DD-RSH-CAM predicts that Li4NF in #88 has a computed band gap of 4.84 eV.

r2SCAN gives InCdAsS in #156 a computed band gap of 0.59 eV.

r2SCAN predicts that In2Sr3Si3O12 in #230 has a computed band gap of 4.14 eV.

HSE06 predicts that ScCuS2 in #166 has a computed band gap of 2.28 eV. Measurements on ScCuS2 (P3m1) find a band gap of 1.8 eV (optical absorption).